Br6 Ca6 O2 S1 (P-31m, No. 162) (constrained to the Ca6SO2Cl6 lattice) was studied in r2SCAN+D3(BJ), where its elastic constant C13 equals 36.98 GPa, its elastic constant C33 equals 88.08 GPa, its elastic constant C44 equals 24.05 GPa and its isotropic Poisson ratio (VRH) equals 0.300.

Br6 Rb1 V1 (F-43m, No. 216) was studied in PET-OMat-S (machine-learned potential), where its formation energy equals -1.1 eV per atom.

Within r2SCAN-L, ordered K0.25Na0.75I (Cmmm, No. 65) is found to have an electron effective mass m* of 0.32 m₀.

Within HSE, Co2 Nb1 (P6_3/mmc, No. 194) (ε_biax = -4.5% in the (10-10) plane, all other strains zero) is found to have a N(E) within ~0.4 eV of E_F of 0.457 states/eV per atom, a spin polarisation near the Fermi level of 0.93 % and a largest on-site spin moment of 2.072 μB.

C9H7N3OTe (P-1) was studied in rVV10, where its formation energy equals -0.1 eV per atom.

As2 S2 Te1 (I4/mmm, No. 139) was studied in r²SCAN, where its ρ equals 5.117 g/cm³, its average nearest-neighbor distance ⟨d_NN⟩ equals 2.698 Å, its a equals 4.355 Å, its unit-cell parameter c equals 11.69 Å and its ⟨d_NN⟩ (As site, 4-fold coordination) equals 2.492 Å.

Within HSE, KTaSe2 (P63/mmc) is found to have a formation energy of -1.1 eV per atom.

Within r²SCAN, divanadium carbide (V2C) (P-3m1, No. 164) is found to have a V/N of 11 Å^3/atom. In the lab, V2C (Pbcn) shows a volume of 10.99 Å³/atom (diffraction).

Within GGA-PBEsol, Al1 Fe1 Os1 Ti1 (F-43m, No. 216) ((001) biaxial strain, ε = +3.6%) is found to have a V/N of 14 Å^3/atom.

Within HSE, Pb2SeS3 (Cmmm) is found to have an energy relative to the Fmm2 ordering of -2.668 meV/atom.

Sn2SSe3 (C2/m) (C2/m order with 46% unlike pairs) was studied in r2SCAN+D3(BJ), where its electron effective mass m* equals 0.56 m₀.

Ba2 Cu1 Pt1 (Amm2, No. 38) was studied in PET-OMAD-S (machine-learned potential), where its softest optical mode frequency at q = 0 (negative if unstable) equals 63.00 cm-1.

sulvanite Cu3VS4 (P-43m) was studied in revTPSS, where its V/N equals 19 Å^3/atom. Measurements on it find a volume of 19.59 Å³/atom (diffraction).

Within HSE, Li1 Nb13 O33 (C2/m, No. 12) is found to have a calculated lowest direct band-gap energy E_dir of 3.735 eV and a harmonic mean of the directional hole effective masses of 7.673 m₀.

Within r²SCAN, La (Im-3m) (at 2 GPa) is found to have a N(E) within ~0.2 eV of E_F of 2.660 states/eV per atom, an average v_F of 3.136 10⁵ m/s, an elastic constant C11 of -20.59 GPa, an elastic constant C12 of 54.49 GPa and an elastic constant C44 of 0.19 GPa. In experiments on La (bcc, Im-3m) at ambient pressure, the C44 is 10 GPa (bcc phase, stabilised by temperature).

monoclinic TaNi3 was studied in OFR2, where its N(E) within ~0.4 eV of E_F equals 0.519 states/eV per atom.

AgPt7 (R-3m) (at 7.5 GPa) was studied in MACE-MPA-0 (machine-learned potential), where its V/N equals 15 Å^3/atom.

Within evGW@r2SCAN, Al1 As7 Ga2 In5 P1 (Pm, No. 6) ((100) biaxial strain, ε = -4.5%) is found to have a calculated lowest direct band-gap energy E_dir of 0.839 eV.

Within LDA, ordered In0.5Al0.5S (Pnma, No. 62) (remark: doubtful: it includes the strain energy of another functional's geometry) is found to have an energy relative to the I4/mcm phase of 126.1 meV/atom.

Within optB88-vdW, Ba1 Bi1 F6 (R-3m, No. 166) (at 4 gigapascals) is found to have a N(E) within ~0.2 eV of E_F of 0.384 states/eV per atom.

S1 Sc4 Se1 Te4 (Cm, No. 8) was studied in LDA (remark: doubtful: it includes the strain energy of another functional's geometry), where its formation energy equals -1.4 eV per atom.

Within r²SCAN, α-quartz GeO2 (P3121) (-3% uniaxial strain along [0001], other dimensions held) is found to have an energy relative to the unstrained structure of 5.320 meV/atom and a uniaxial normal stress (compression negative) of -3.797 GPa.

Ca1 Hg3 Mg2 O6 (C2/m, No. 12) was studied in HSE (remark: doubtful: it includes the strain energy of another functional's geometry), where its formation energy equals -1.6 eV per atom.

Within HSE, Ba4PbO5 (I4/m) is found to have a ρ of 6.809 g/cm³, an average nearest-neighbor distance ⟨d_NN⟩ of 2.693 Å, an a of 8.636 Å, a unit-cell parameter c of 5.471 Å and a ⟨d_NN⟩ (Pb site, 6-fold coordination) of 2.698 Å.